Simulation summary

crystal  symmetry  system  theory  remark  result  experimental value
HgCl  I4/mmm, no. 139  (100)-plane biaxial strain: -1%  rev-vdW-DF2  -  strain energy per atom 0.644 meV per atom; average of the two in-plane principal stresses (tension taken as positive) -0.350 GPa  -
Ti4MoCN4  Imm2, no. 44  under uniaxial strain of +1.5% in the [010] direction  SevenNet-0 (machine-learned potential)  -  atomic volume 10 A^3/atom  -
AuCu2AsTe4  P-42m, no. 111  -  PET-MAD-S 1.6 (machine-learned potential)  -  atomic volume 28 A^3/atom  -
Hg4Zn4S5Se3  Cm, no. 8  -  MACE-MPA-0 (machine-learned potential)  -  atomic volume 25 A^3/atom  -
L21 Ru2FeSi  -  -  LDA  -  theoretical band gap 0.0 eV  -
β-Co  -  -  r²SCAN  -  incompressibility 206 GPa  bulk modulus 182 GPa (300 K)
MgZnO2  P3m1  +1% biaxial strain in the (0001) plane  PBEsol  -  electron effective mass m* 0.26 m0  -
SiO2  C2221  +2% uniaxial strain along [001]  HSE06@PBE  -  theoretical minimum vertical band gap 7.479 eV  unstrained SiO2 (P42/mnm): optical gap 8.75 eV (single crystal, 290 K, optical absorption threshold)
ZrSSe  -  2D sheet, under an in-plane biaxial strain of +3%  optB88-vdW  doubtful  IP 6.2 eV  -
hcp Ag  P63/mmc  +2.4% biaxial strain in the (10-10) plane, other dimensions held  PBEsol  without LO-TO splitting  ω_max(Γ) 151 cm^-1  -
SiSn  Pmma, no. 51  (001)-plane biaxial strain: -0.8%  LDA  doubtful  frequency of the lowest Γ-point optical mode (negative values denote imaginary frequencies) 53.59 cm^-1  -
Ga5AlN4P2  Cm  +2% biaxial strain in the (001) plane, other dimensions held  MS2  -  strain energy per atom 10.10 meV per atom; average of the two in-plane principal stresses (tension taken as positive) 5.690 GPa  -
SnSi5Ge6  Pm  -  GLLB-SC  doubtful  electron effective mass m* 0.28 m0  -
NiSi3P4  I-42m, no. 121  under 4 GPa  PBE  -  cell parameter a 5.144 Å; cell parameter along the c axis 10.32 Å; ρ 3.247 g cm⁻³; mean NN distance 2.188 Å  NiSi3P4 (tetragonal famatinite type, I-42m) at ambient pressure: a = 5.155, c = 10.345 Å (300 K, powder XRD)
L12 PdCu3  Pm-3m, no. 221  -  PBEsol  -  frequency of the lowest Γ-point optical mode (negative values denote imaginary frequencies) 152.3 cm^-1  -
ZnSiO3  R32, no. 155  under uniaxial strain of +3% in the [11-20] direction  PBEsol  -  hole eff. mass (directional harmonic avg.) 1.232 m0; strain energy per atom 4.770 meV per atom; uniaxial stress (+ tensile, − compressive) 5.919 GPa  -
minrecordite (CaZnC2O6)  -  -  PBEsol  -  atomic volume 11 A^3/atom  -
K2TaVO6  Amm2  -1.5% biaxial strain in the (001) plane  PBEsol  -  longest K bond length in the first coordination shell 2.836 Å; strain component in the direction normal to (001) 1.106 %  -
AlIn2GaO6  R3, no. 146  -  SevenNet-0 (machine-learned potential)  without LO-TO splitting  ω_max(Γ) 622 cm^-1  -
Sn3TeSe5  P3m1  -  PBE+D3(BJ)  -  density of states within about 0.2 eV of the Fermi energy 0.183 states/eV per atom  -
HfZr3S8  P1, no. 1  -  r²SCAN  -  atomic volume 21 A^3/atom  -
rocksalt CaS  -  +1.5% equibiaxial strain in (001), other strain components zero  PBE  -  mean NN distance 2.854 Å; shortest Ca nearest-neighbour distance 2.854 Å; longest Ca bond length in the first coordination shell 2.896 Å  -
TaSbO5  Amm2, no. 38  under uniaxial strain of -0.8% in the [010] direction  PBEsol  -  electron effective mass m* 0.47 m0  -
Mg2ZnO3  P-3m1, no. 164  under uniaxial strain of +1% in the [0001] direction  SevenNet-0 (machine-learned potential)  -  atomic volume 10 A^3/atom  -